Computed values

DFT-PBE predicts that RuCoIrTiSi8 (Pmm2) (on the lattice of RuCoIrNiSi8) has a density of states within about 0.4 eV of the Fermi energy of 0.397 states/eV per atom.
PET-MAD-S 1.6 (machine-learned potential) predicts that WC-type NbN (P-6m2) has a mean atomic volume of 11.0 A^3/atom. Measurements on it find a volume of 10.44 Å³/atom (diffraction).
DFT-PBEsol predicts that ZrCd2 (I4/mmm) (on the lattice of ZrAg2) has an average nearest-neighbour interatomic distance of 2.877 Å and a mean bond length between the Cd site and its 10 nearest neighbours of 2.905 Å.
DFT-r2SCAN predicts that Ba3HfTi2O9 (Amm2) (-2.4% uniaxial strain along [001]) has a total energy per atom referenced to zero strain of 5.651 meV atom⁻¹ and a uniaxial stress (+ tensile, − compressive) of -5.385 GPa.
PET-OMat-S (machine-learned potential) predicts that monoclinic LiYO2 has a mean atomic volume of 13.2 A^3/atom. In experiments on LiYO2 (P21/c), the volume is 12.87 Å³/atom (diffraction).
MACE-MPA-0 (machine-learned potential) gives In2GaAlS6 (R3) a c44 of 11.45 GPa, a ν_VRH of 0.390, a polycrystalline longitudinal elastic wave velocity vl of 4.708 km/s, an isotropic aggregate VS of 1.997 km/s and a ΘD (elastic) of 246.2 K.
DFT-PBEsol predicts that titanium(III) nitride (+0.75% uniaxial strain along [111]) has a minimum optical phonon frequency ω_min at the Γ point (imaginary modes negative) of 529.8 cm^-1.
rVV10 predicts that Ge2InSbTe5 (P3m1) (+3% uniaxial strain along [1-100], other dimensions held) has an average nearest-neighbour interatomic distance of 2.971 Å, a shortest Sb–neighbor distance in the first coordination shell of 3.046 Å and a distance from Sb to its farthest first-shell neighbor of 3.257 Å.
DFT-PBE predicts that CrHfF6 (Fm-3m) has a mean atomic volume of 17.4 A^3/atom.
DFT-PBEsol gives ordered Zr0.5Ti0.5Si (Pmc21) (-2.4% biaxial strain in the (001) plane) a distance from Si to its farthest first-shell neighbor of 2.856 Å and an εzz (z normal to the (001) plane) of 2.230 %.
r2SCAN+D3(BJ) gives ordered In0.75Ga0.25P (P-43m) (-3.6% uniaxial strain along [110]) a calculated smallest direct gap of 1.153 eV. When In0.75Ga0.25P (P63mc) is measured, the band gap is 1.6 eV (nanostructure, 10 K, photoluminescence assigned to band-to-band emission).
PW91 predicts that Ba2LuAg3O6 (P4/mmm) (remark: doubtful: it includes the strain energy of another functional's geometry) has an E_f of -1.65 eV per atom.
DFT-PBE predicts that Ti2Ni21B6 (Fm-3m) has a unit-cell edge length a of 10.47 Å.
DFT-PBEsol gives nickeline (nickel monoarsenide) (P63/mmc) (at 7.5 GPa) a unit-cell edge length a of 3.548 Å, a cell parameter along the c axis of 4.877 Å, a density of 8.345 g/cm^3, an average nearest-neighbour interatomic distance of 2.384 Å, a shortest Ni–neighbor distance in the first coordination shell of 2.384 Å and a distance from Ni to its farthest first-shell neighbor of 2.439 Å. Experiment gives NiAs (nickeline, P63/mmc) at ambient pressure a = 3.619, c = 5.025 Å and a density of 7.79 g/cm³.
DFT-PBE predicts that Ti2Ag (I4/mmm) (at 1.5 GPa) has a density of states within about 0.2 eV of the Fermi energy of 0.732 states/eV per atom and an avg. Fermi velocity vF of 3.244 10⁵ m/s.
DFT-PBEsol gives Sr2CuSbO6 (Fm-3m) (-1% uniaxial strain along [001]) a mean atomic volume of 12.2 A^3/atom.